* tetragonal MgPb intermetallic (P4/mmm), +1.2% isotropic strain within the (001) plane: r2SCAN+D3(BJ) (remark: doubtful: it relaxed to a cell whose proportions differ from the given one's by over 8%) volume 25.1 Å³ per atom
* 6H-SiC (P63mc), P63mc (form 2) before relaxation: non-SCC DFTB (tight binding) volume 10.5 Å³ per atom; vs experiment: volume 10.36 Å³/atom (6-layer polytype, diffraction)
* AgIn2 (R3m), at 1.5 GPa: DFT (PBE) change in volume -3.229 %
* monoclinic palladium nickel germanide (PdNiGe2) (P21/m), biaxially strained by +3% in the (010) plane, cell otherwise fixed: vdW-DF-cx density of states within about 0.2 eV of the Fermi level 0.377 states/eV per atom